DFT results

According to r2SCAN+rVV10, LaSe₂ (space group P4/nmm) has an Im ε_inter at ħω = 3 eV of 3.3 and an Im ε_inter at ħω = 5 eV of 9.4.
According to DFT-r2SCAN, Sr2Ga2Sn3 (space group Cmcm) has a real relative permittivity (n² − k²) at 633 nm of -2.6 and an imaginary relative permittivity (2nk) at 633 nm of 19.
At the DFT-r2SCAN level, LiAlSnO4 (space group Imma) shows a r2SCAN gap without SOC of 3.89 eV.
At the DFT-r2SCAN level, La2PtAgGe4 (space group Amm2) shows a Fermi-level density of states of 0.33 per eV per atom.
According to DFT-r2SCAN, TiAuZn (space group P-6m2) has an EFG tensor eigenvalue Vzz for Ti of -5.10 ×10²¹ V/m², an asymmetry parameter η of the Ti EFG tensor of 0.03, a Ti quadrupolar coupling magnitude of 30.4 MHz, a highest nuclear quadrupole resonance frequency of titanium of 6.52 MHz, an EFG tensor eigenvalue Vzz for Zn of 8.67 ×10²¹ V/m² and an asymmetry parameter η of the Zn EFG tensor of 0.02.
According to DFT-r2SCAN, YbCuPb (space group P63/mmc) has a single-crystal elastic constant C11 of 125 GPa, a single-crystal elastic constant C12 of 55.4 GPa, a single-crystal elastic constant C13 of 35.9 GPa, a single-crystal elastic constant C33 of 62.6 GPa and a single-crystal elastic constant C44 of 32.6 GPa.
At the DFT-r2SCAN level, Zr₄Al₃ (space group P6/mmm) shows a formation energy per atom of -0.51 eV per atom.
At the DFT-r2SCAN level, YCu₄P₃ (space group P4/mmm) shows a Drude plasma energy ħΩ_p of 3.21 eV, an RMS Fermi velocity of 6.17 ×10⁵ m/s, a ρλ of 30.8 ×10⁻¹⁶ Ω m², a smallest principal plasma frequency of 2.96 eV, a largest intraband plasma frequency of 3.33 eV and a ρ0λ along the best axis of 29.7 ×10⁻¹⁶ Ω m².
According to DFT-r2SCAN, ScHfZr₂As₄ (space group P2/m) has a theoretical bandgap energy of 0.00 eV.
According to r2SCAN+U, Li₅Cr₂O₈ (space group P-1) has an average volume per atom of 11.6 A^3/atom.
At the DFT-r2SCAN level, BaY2MgO5 (space group Immm) shows a density of states effective mass for electrons of 0.77 mₑ, a CB effective density of states at 300 K of 1.7e+19 cm⁻³, a spacing of the two lowest CBs of 2.23 eV, a hole effective mass mp* of 2.2 mₑ, a valence band DOS mass of 7.6 mₑ and a VB effective density of states at 300 K of 5.2e+20 cm⁻³.
According to DFT-r2SCAN, Sr₂Ag₃ZnSn₄ (space group P-4m2) has an Im ε_inter at ħω = 3 eV of 13 and an Im ε_inter at ħω = 5 eV of 4.6.
According to r2SCAN+U, Pu₂ICl₃ (space group C2/m) has a n(Pu 6d) per atom summed over filled states of 1.1, a n(Pu 5f) per atom summed over filled states of 6.0, an occupied Pu 5f band centre relative to the VBM of -0.59 eV, a n(I 5p) per atom summed over filled states of 5.2, an occupied I 5p band centre relative to the VBM of -4.71 eV and a n(Cl 3p) per atom summed over filled states of 5.3.
According to r2SCAN+rVV10, BaPb₄S₅ (space group Immm) has a theoretical minimum vertical band gap in the presence of SOC of 0.73 eV.
At the DFT-r2SCAN level, La3Rh4Ga4 (space group C2/m) shows a Fermi-level density of states of 0.69 per eV per atom.
At the DFT-r2SCAN level, Mg₅AgSn₄ (space group P4/mmm) shows a real relative permittivity (n² − k²) at 633 nm of -23 and an imaginary relative permittivity (2nk) at 633 nm of 16.
In the lab, V2O5 (Pmmn) shows a formation enthalpy of -1550 kJ/mol (298 K, Kubaschewski thermochemical tables). At the DFT-r2SCAN level, V2O5 (space group Fdd2) shows a formation energy per atom of -2.43 eV per atom.
At the DFT-HSE06 level, Rb₂SrCl₄ (space group Pbam) shows a theoretical direct gap Eg^dir of 6.35 eV and a theoretical fundamental gap including spin–orbit effects of 6.33 eV.
At the r2SCAN+rVV10 level, SnI₄ (space group P-43m) shows a n(Sn 5s) per atom summed over filled states of 1.3, an occupied Sn 5s band centre relative to the VBM of -7.73 eV, a n(Sn 5p) per atom summed over filled states of 2.1, a n(I 5p) per atom summed over filled states of 5.2 and an occupied I 5p band centre relative to the VBM of -1.28 eV.
At the r2SCAN+U level, Zn₂Mn(AsO₄)₂ (space group P-1) shows a n(Zn 3d) per atom summed over filled states of 9.9, an occupied Zn 3d band centre relative to the VBM of -5.08 eV, a n(Mn 3d) per atom summed over filled states of 5.1, an occupied Mn 3d band centre relative to the VBM of -2.77 eV, a n(As 4s) per atom summed over filled states of 0.5 and an occupied As 4s band centre relative to the VBM of -9.86 eV.
At the r2SCAN shifted to the HSE06 gap level, Ag₃Ga₂AlSe₆ (space group I-4) shows a theoretical absorption threshold measured from the band-gap energy of 0.16 eV, a direct-transition absorption onset at α = 10 × 10⁴ cm⁻¹ of 2.96 eV, an α at 589 nm (direct transitions only) of 3.4 per μm and a theoretical maximum power conversion efficiency of a 0.5 μm thick solar cell from direct absorption of 24.6 %.
At the DFT-r2SCAN level, ScMg5Ga6 (space group Immm) shows an intensity reflection coefficient at 450 nm of 67 %, an intensity reflection coefficient at 550 nm of 71 %, an intensity reflection coefficient at 633 nm of 76 % and an intensity reflection coefficient at 650 nm of 76 %.
According to DFT-r2SCAN, LaAgSbO (space group P4/nmm) has an Im ε_inter at ħω = 0.5 eV of 9.6, an Im ε_inter at ħω = 0.75 eV of 11, an Im ε_inter at ħω = 1 eV of 8.7, an Im ε_inter at ħω = 1.25 eV of 8.6, an Im ε_inter at ħω = 1.5 eV of 4.9 and an Im ε_inter at ħω = 2 eV of 0.50.
According to DFT-HSE06, CsNa₂SbCl₆ (space group R3) has a theoretical direct gap Eg^dir of 4.57 eV, a theoretical fundamental gap including spin–orbit effects of 4.24 eV and a theoretical minimum vertical band gap in the presence of SOC of 4.29 eV.
According to r2SCAN+U+rVV10, Cs₂MnAuCl₆ (space group I4/mmm) has an average volume per atom of 27.4 A^3/atom.
At the DFT-r2SCAN level, La₁₂Fe₆Zn (space group Immm) shows an average volume per atom of 28.3 A^3/atom.
At the r2SCAN+U level, Rb₂TlPuCl₆ (space group P2₁/c) shows a magnetization of 0.17 T.
According to DFT-r2SCAN, Ba₂InAl (space group Imm2) has a wavelength of the reflectance dip of 480 nm and a reflectivity at the dip of 44 %.
According to DFT-r2SCAN, Mn₂FeCo₂IrAl₂ (space group P-4m2) has an unscreened Drude plasma energy of 2.53 eV, an energy of the lowest-lying plasmon of 18.46 eV, a solar absorptance of an opaque sample of 48 %, a luminous transmittance T_lum for a 10 nm thin film of 22 %, a bandwidth of hyperbolic dispersion of 0.00 eV and an interband ε2 averaged over 800–2500 nm of 27.
At the r2SCAN+rVV10 level, PbPtI₆ (space group C2/m) shows a theoretical minimum vertical band gap in the presence of SOC of 0.90 eV.
According to r2SCAN+rVV10, GeSe (space group R-3m) has an Im ε_inter at ħω = 3 eV of 16 and an Im ε_inter at ħω = 5 eV of 12.
At the DFT-r2SCAN level, Ta₅NbMn₄ (space group P4/mmm) shows a volume-normalized absorption cross section of a small nanosphere in water (400–700 nm) of 8.3 μm²/μm³ and a volume-normalized absorption cross section of a small nanosphere in water (700–1350 nm) of 3.6 μm²/μm³.